* Cu2CdGeSe2Te2 (space group Fmm2), -2.4% uniaxial strain along [100]: PET-OMat-S (machine-learned potential) volume 26.4 Å³/atom
* rhombohedral LiBi₂NbO₆ (space group No. 146), R3 order with 50% unlike pairs: DFT-HSE06 median energy of the optical transitions 6.856 eV
* monoclinic Sr₂SiTeSe₃ (space group No. 11): DFT-r2SCAN formation energy -1.51 eV/atom
* monoclinic Pb₄Cd₂Se₃Te₃ (space group No. 8): DFT-HSE06 calculated band gap 0.85 eV
* monoclinic Cs₂SnF₂Br₄ (space group No. 12): DFT (LDA) calculated band gap 2.33 eV
* rhombohedral Mg₂PdCu₃ (space group No. 166): EAM (force field) volume 15.7 Å³/atom
* orthorhombic MoSi₂ (space group No. 63): DFT-PBEsol formation energy -0.34 eV/atom [observed: MoSi2 (I4/mmm): formation enthalpy -31.48 kcal/mol, or -0.455 eV/atom (298 K)]
* Mg2CdHg3O6 (space group C2/m): DFT-PBEsol volume 14.2 Å³/atom
* H8N2ClF (space group F-43m): DFT-r2SCAN formation energy -0.76 eV/atom
* tetragonal HgPbTe₂ (space group No. 115): AK13 (remark: doubtful) mean electronic relative permittivity 8.767, long-wavelength refractive index (mean over directions) 2.961
* FeAg7 (space group I4/mmm): DFT-r2SCAN (remark: doubtful: it includes the strain energy of another functional's geometry) formation energy 0.18 eV/atom
* orthorhombic Si₂C₃ (space group No. 44): GFN1-xTB (tight binding) density of states within about 0.2 eV of the Fermi level 0.204 states/eV per atom
* orthorhombic Ge₂H₆O₂Se (space group No. 63): rVV10 formation energy 0.00 eV/atom
* triclinic C₄H₄GaI₃N₂ (space group No. 2): r2SCAN+D3(BJ) formation energy -0.27 eV/atom
* monoclinic Ba₂Pd₂Ag (space group No. 15), on the lattice of Sr2Pd2Ag: DFT-PBEsol density of states within about 0.2 eV of the Fermi level 0.466 states/eV per atom, shear modulus (Hill average) 21.73 GPa, Young's modulus (Hill average) 59.27 GPa, Poisson's ratio (Hill average) 0.364, longitudinal speed of sound in a polycrystal 3.476 km/s, transverse speed of sound in a polycrystal 1.608 km/s
* cubic HfNbF₆ (space group No. 225), -1% biaxial strain in the (111) plane: DFT (LDA) density of states within about 0.2 eV of the Fermi level 1.262 states/eV per atom
* Y4Co2InGa3 (space group Cm), -1.5% uniaxial strain along [010]: DFT-r2SCAN volume 21.0 Å³/atom
* tetragonal Au₅AgSb (space group No. 123): DFT-HSE06 (remark: doubtful: it includes the strain energy of another functional's geometry) formation energy 0.03 eV/atom
* rhombohedral H₆SeSBr₂ (space group No. 160), +0.5% biaxial strain in the (0001) plane: HSE06+D3 calculated band gap 5.46 eV
* trigonal Sc₆AsN₅ (space group No. 157), +1% biaxial strain in the (0001) plane: SOGGA calculated smallest direct gap 1.802 eV
* bixbyite-type Fe₂O₃: DFT-r2SCAN (remark: doubtful) longitudinal speed of sound in a polycrystal 7.746 km/s, transverse speed of sound in a polycrystal 3.926 km/s, elastic Debye temperature 597.4 K [observed: Fe2O3 (R-3c): Debye temperature 660 K (calorimetric, near 0 K, from T^3 law); Fe2O3 (hematite, R-3c): longitudinal speed of sound 7780 m/s, or 7.78 km/s (sample density 5.007 g/cm3), transverse speed of sound 4.163 km/s (polycrystal, 298 K, ultrasonic interferometry)]
* tetragonal MgInSnAs (space group No. 99): DFT-HSE06 density of states within about 0.2 eV of the Fermi level 0.398 states/eV per atom
* orthorhombic In₂Al₃As₄Sb (space group No. 44), on the lattice of Ga2Al3As4Sb: TASK (remark: doubtful) hole mass (harmonic mean over directions) 0.386 m_e
* monoclinic CsAgS₃ (space group No. 15), +2% biaxial strain in the (001) plane: PET-OMat-S (machine-learned potential) volume 31.7 Å³/atom
* hexagonal CdSnSeTe (space group No. 186): r2SCAN+rVV10 volume 33.2 Å³/atom
* monoclinic Cd₈Cu (space group No. 12): DFT-r2SCAN density of states within about 0.2 eV of the Fermi level 0.258 states/eV per atom
* orthorhombic MgSc₂O₄ (space group No. 64): SevenNet-l3i5 (machine-learned potential) (remark: without LO-TO splitting) highest zone-center phonon 668 cm-1
* rhombohedral Mg₃Al₂S₆ (space group No. 146), on the lattice of Mg3Al2Se6: PET-OMAD-S (machine-learned potential) shear modulus (Hill average) 16.19 GPa, Young's modulus (Hill average) 39.77 GPa, elastic constant C11 50.87 GPa, elastic constant C12 13.71 GPa, elastic constant C13 8.41 GPa, elastic constant C33 56.61 GPa
* tetragonal Ti₅Mo₃ (space group No. 123), -1.5% uniaxial strain along [001]: DFT-r2SCAN mean transverse strain 0.530 %
* rhombohedral GaP (space group No. 166): DFT-PBEsol (remark: without LO-TO splitting) highest zone-center phonon 459 cm-1 [observed: GaP (zincblende, F-43m): highest zone-centre phonon 365 cm⁻¹ (quoted experimental phonon frequency)]
* Ga2Al5P4As3 (space group R3m), +0.5% biaxial strain in the (10-10) plane: DFT-PBEsol calculated smallest direct gap 1.496 eV
* orthorhombic NaAs₃O₄I₂ (space group No. 38), at 4 GPa: MACE-MPA-0 (machine-learned potential) volume 16.8 Å³/atom